tetragonal Cs2Cd2PBi in P4mm was studied in OFR2, where its density of states N(E) averaged over approximately E_F ± 0.4 eV equals 0.111 states/eV per atom.
monoclinic Cs2CAs2 in C2/m was studied in r2SCAN+D3(BJ) (remark: doubtful), where its hole conductivity effective mass (directional harmonic mean) equals 1.369 m_0.
Experiment gives Ni2B (I4/mcm) a formation enthalpy of -63.8 kJ/mol, or -0.22 eV/atom (tetragonal, 298 K). tetragonal Ni2B in I4/mcm was studied in HSE06, where its formation energy per atom equals -0.21 eV/atom.
cubic NbKO3 in Pm-3m was studied in evGW@r2SCAN, where its calculated bandgap energy equals 3.15 eV.
cubic V3Si was studied in r2SCAN, where its density of states N(E) averaged over approximately E_F ± 0.4 eV equals 1.181 states/eV per atom.
As measured, CdSiO3 (phase not stated) has a formation enthalpy of -271.06 kcal/mol (298 K). Within r2SCAN, CdSiO3 in Pm-3m is found to have a formation energy per atom of -2.04 eV/atom.
In the lab, Al (3-layer polytype, Fm-3m) shows a Debye temperature of 394 K (calorimetric, Debye curve fitted where Cm = half of 3R). In the lab, Al (Fm-3m) shows a Poisson's ratio of 0.33 (>99.5% pure), a longitudinal speed of sound of 6.32 km/s (at 5 MHz) and a transverse speed of sound of 3040 m/s (298 K, rolled). hcp Al in P63/mmc was studied in HISS, where its C33 equals 127.2 GPa, its C44 equals 14.75 GPa, its isotropic Poisson ratio (VRH) equals 0.376, its polycrystalline longitudinal elastic wave velocity v_l equals 6.419 km s⁻¹, its polycrystalline transverse sound velocity equals 2.867 km s⁻¹ and its Θ_D (elastic) equals 380.6 K.
A sheet of InSb2Se was studied in LDA, where its formation energy per atom equals -0.09 eV/atom.
Within r2SCAN+D4, tetragonal BiCdSrH in P4/nmm is found to have a hole conductivity effective mass (directional harmonic mean) of 0.304 m_0 and a median optical transition energy of 3.132 eV.
rhombohedral Y2CS in R3m was studied in r2SCAN, where its formation energy per atom equals -1.51 eV/atom.
Within r2SCAN-L, orthorhombic TiTa in Pmma (superlattice with 2/2 periodicity) is found to have a density of states N(E) averaged over approximately E_F ± 0.4 eV of 1.257 states/eV per atom.
Within SevenNet-l3i5 (machine-learned potential), NaLaNiCuAs2 in P3m1 (1 + 1 superlattice) is found to have a Hill shear modulus of 23.95 GPa, a Hill Young's modulus E_H of 60.78 GPa, a highest phonon frequency at q = 0 for the cell used in the calculation of 204.0 cm⁻¹, an isotropic Poisson ratio (VRH) of 0.269, a polycrystalline longitudinal elastic wave velocity v_l of 3.572 km s⁻¹ and a polycrystalline transverse sound velocity of 2.007 km s⁻¹.
Mg2LiY in P4/mmm (2 + 2 superlattice) was studied in r2SCAN, where its density of states N(E) averaged over approximately E_F ± 0.4 eV equals 0.657 states/eV per atom.
Within r2SCAN+D3(BJ), ZrTiSeTe3 in Pm is found to have a density of states N(E) averaged over approximately E_F ± 0.4 eV of 0.357 states/eV per atom.
tetragonal NiPt2Pd2Fe3 in I4mm (superlattice with 1/1 periodicity) was studied in r2SCAN, where its formation energy per atom equals -0.22 eV/atom.
A sheet of GaTeSiAs was studied in r2SCAN+D3(BJ), where its calculated min. direct gap equals 1.561 eV.
Within MACE-MPA-0 (machine-learned potential), orthorhombic ordered Zr0.5Ti0.5Ni2 in Cmmm is found to have a volume of 13.6 Å³/atom.
hexagonal CrVTi10 in P-62m (superlattice with 2/2 periodicity) was studied in PBEsol, where its volume equals 16.0 Å³/atom.
Within PBEsol, FeCo2Ni2Pt in Amm2 (1 + 1 superlattice) is found to have a formation energy per atom of -0.07 eV/atom.
When SnPt3 (Pm-3m) is measured, the volume is 16.00 Å³/atom (diffraction). Within PET-OMat-S (machine-learned potential), L12 SnPt3 in Pm-3m is found to have a volume of 16.7 Å³/atom.
orthorhombic Ce3CaSe2S2 in Cmmm (superlattice with 1/1 periodicity) was studied in r2SCAN, where its magnetic moment equals 0.39 μB/atom.
Within HSEsol, a nanosheet of MgCaSbI (bilayer, 180° twist, I on top of Ca) is found to have a calculated bandgap energy of 2.05 eV.
Sr2Ag2Bi2Se3S3 in Pm (1 + 1 superlattice) was studied in HSE06, where its mean interatomic distance between selenium and its 5 nearest neighbouring atoms equals 2.963 Å and its mean interatomic distance between sulfur and its 5 nearest neighbouring atoms equals 2.908 Å.
tetragonal CoSmGe in P4/nmm was studied in PBEsol, where its formation energy per atom equals -0.59 eV/atom.
Within LDA, orthorhombic Co2FeMnGe2 in Pmc2_1 (superlattice with 1/1 periodicity) is found to have a magnetic moment of 1.06 μB/atom.
Y4CdAuZn2 in Pmm2 (1 + 1 superlattice) was studied in OFR2 (remark: doubtful: it includes the strain energy of another functional's geometry), where its formation energy per atom equals -0.49 eV/atom.
Within SCAN, YbPd2Pt in P4/mmm is found to have a density of states N(E) averaged over approximately E_F ± 0.4 eV of 0.755 states/eV per atom.
Within HSE06, tetragonal Cd2K2TlRbO4 in P4mm (superlattice with 2/2 periodicity) is found to have a calculated bandgap energy of 1.18 eV.
Within r2SCAN, cubic ZnFe4Ti in F-43m (remark: doubtful) is found to have a magnetic moment of 1.10 μB/atom.
Within r2SCAN+D3(BJ), AgAuF4 in Pmmn (2 + 2 superlattice) is found to have a D_calc of 7.171 g/cc, a ⟨d_NN⟩ of 2.116 Å, a lattice parameter along the a axis of 3.428 Å, a lattice parameter b of 4.561 Å, a c-axis length of 11.28 Å and a mean interatomic distance between gold and its 4 nearest neighbouring atoms of 2.099 Å.
Within LDA, trigonal Ir2TeSeF2 in P3m1 (superlattice with 1/1 periodicity) is found to have a conduction-band effective mass of 1.44 m_0.
orthorhombic CrMnWReTa4 in Pmm2 (superlattice with 3/3 periodicity) was studied in PET-OMat-S (machine-learned potential), where its volume equals 15.8 Å³/atom.